Simulation summary

1. BiInO₃ (bismuth indate) (space group Pnma), +3% equibiaxial strain in (001): DFT-PBE V/N 14.7 Å3/atom [experiment: unstrained BiInO3 (Pnma): volume = 13.99 Å³/atom (diffraction)]